{"formula": "Ta11NbCr4", "sg": "Pm-3m", "xc": "PET-OMat-S (machine-learned potential)", "G_Hill [GPa]": 31.48, "E_Hill [GPa]": 89.52, "ω_max(Γ) of the simulation cell [cm^-1]": 218.5, "ΔE_mix vs. Fm-3m Nb3Cr and Fm-3m Ta3Cr [meV/atom]": -7.567, "Poisson's ratio ν_H in the Hill approximation": 0.422, "polycrystalline longitudinal sound velocity [km s⁻¹]": 4.034}
{"formula": "(0001)-oriented Al3Co surface", "sg": "P63/mmc, #194", "case": "7.5 Å thick", "xc": "DFT (LDA)", "remark": "doubtful: it includes the strain energy of another functional's geometry", "γ_surf [J/m2]": 1.8}
{"formula": "Sn2Si5C6Ge", "sg": "R3m, #160", "case": "nitrogen on the carbon site (N_{C}) (site 4 of 6), substituted fraction x = 1/18", "xc": "DFT-r2SCAN", "lattice parameter a [Å]": 3.302, "c lattice constant [Å]": 58.40, "⟨d⟩ from the doped site to its 4 NNs [Å]": 2.072, "relative variation of the volume per atom [%]": -0.106}
{"formula": "Sn3Se4", "sg": "R-3m, #166", "case": "neutral oxygen interstitial (O_{i}), 28-atom cell, Se-rich growth conditions", "xc": "r2SCAN+rVV10", "E_form [eV]": -0.4}
{"formula": "cubic BaZrO3", "sg": "Pm-3m", "case": "Mg substituting for Ba, 1 in 8", "xc": "DFT-HSE06", "theoretical width of the largest electronic gap close to E_F [eV]": 5.010, "theoretical E_LUMO − E_HOMO [eV]": 5.010, "expt.": "undoped BaZrO3 (cubic perovskite, Pm-3m): band gap = 4.8 eV (powder, UV-visible spectroscopy)"}
{"formula": "Al5S8", "sg": "F-43m, #216", "case": "carbon on the sulfur site (C_{S}) (3-fold site), substituted fraction x = 1/32", "xc": "DFT (LDA)", "remark": "doubtful: it includes the strain energy of another functional's geometry", "substitutional energy [eV]": 2.0}
{"formula": "IrTiLiSi", "sg": "F-43m, #216", "case": "neutral silicon vacancy (V_{Si}), 64-atom supercell, elemental reference states", "xc": "r2SCAN+rVV10", "E_form [eV]": 5.0}
{"formula": "fcc nickel", "xc": "MS0", "density of states N(E) averaged over approximately E_F ± 0.4 eV [states/eV per atom]": 1.040, "spin polarisation in the vicinity of the Fermi level [%]": -74.07, "largest atomic spin magnetic moment [μ_B]": 0.822, "expt.": "ordered moment = 0.6 μB (fcc, for Ni, 0 K, neutron diffraction)"}
{"formula": "Sc5Te2", "sg": "Cmcm, #63", "case": "neutral native tellurium interstitial (Te_{i}), 28 atoms/cell", "xc": "r2SCAN+SOC", "density of states N(E) averaged over approximately E_F ± 0.4 eV [states/eV per atom]": 0.862}
{"formula": "CaLa3Ti4O12", "sg": "Pm", "case": "neutral O vacancy (site 2 of 8), 40-atom cell", "xc": "DFT-r2SCAN", "maximum host-atom displacement [Å]": 0.112}
{"formula": "Au2Nb", "sg": "P6/mmm, #191", "xc": "HSE12s", "density of states N(E) averaged over approximately E_F ± 0.4 eV [states/eV per atom]": 0.264}
{"formula": "CsCl-type AlIr", "case": "lithium on the iridium site (Li_{Ir}), substituted fraction x = 1/16", "xc": "r2SCAN+SOC", "substitutional energy [eV]": 0.7}